First-principles data

| Formula | Symmetry | System | Method | Result | measured |
|---|---|---|---|---|---|
| Ni5AlPb2 | I4/mmm | - | r2SCAN | ΔE<sub>f</sub> -0.1 eV atom⁻¹ | - |
| Ta18N29 | Cm | no spin | r2SCAN | mean atomic volume 13 Å³/atom | - |
| trigonal CsZr<sub>3</sub>Ta<sub>6</sub>N<sub>12</sub> | P31m | no spin | r2SCAN | mass per unit volume 8.47 g cm⁻³; atomization energy per atom 6.90 eV atom⁻¹; total density of states (TDOS) at E<sub>F</sub> 0.296 per eV per atom | - |
| monoclinic Na<sub>7</sub>EuBe<sub>8</sub>SiO<sub>4</sub>(AsO<sub>4</sub>)<sub>7</sub> | C2 | - | r2SCAN | ΔE<sub>f</sub> -2.2 eV atom⁻¹ | - |
| Co2FeAl | P4/mmm | - | r2SCAN | calculated band gap 0.0 eV | - |
| tetragonal PbBiCrO<sub>4</sub> | P4<sub>2</sub>/m | - | r2SCAN | ΔE<sub>f</sub> -1.7 eV atom⁻¹ | - |
| LaVO4 | I41/a | (112) surface | r²SCAN+rVV10 | specific surface energy 1.0 J m⁻² | - |
| Ti2PTeS | R3m | - | r²SCAN+D3 | bulk elastic modulus 55 GPa | - |
| tetragonal Ni<sub>4</sub>Zn<sub>2</sub>AlGe (113) surface | P4/mmm | no spin | PBEsol | specific surface energy 1.7 J m⁻² | - |
| rhombohedral TlYTeSe | R3m | - | HSE06 | calculated direct gap E<sub>g</sub>^dir 2.36 eV; calculated E<sub>g</sub> (with SOC) 1.27 eV | - |
| ZnSnAs2 | P-4m2 | - | r²SCAN+rVV10 | mean atomic volume 25 Å³/atom | ZnSnAs2 (I-42d): volume = 25.04 Å³/atom (diffraction) |
| tetragonal TiVN | I-4m2 | H<sub>i</sub> | r2SCAN | binding energy of a single interstitial H atom 0.56 eV; volume change on inserting one H atom 0.1 Å3; Δμ<sub>tot</sub> of the cell upon incorporation of a single H atom -0.50 μB | - |
| ZnLi₆GeSi₂Te₂Se₈ | C2 | - | HSE06 | calculated direct gap E<sub>g</sub>^dir 2.86 eV; calculated E<sub>g</sub> (with SOC) 2.61 eV | - |
| orthorhombic MgPH | Ama2 | - | HSE06 | calculated band gap 2.9 eV | - |
| Ho2Ge2O7 | P41212 | - | a search for hops corrected in HSE06 (with a learned potential, which alone relaxed some or all structures) | HSE06-calculated migration energy E<sub>m</sub> of Cu_i along the easiest route 1.34 eV | - |
| tetragonal NaCuTe | I4<sub>1</sub>md | - | r2SCAN | net magnetic moment μ 0.0 μB per atom | - |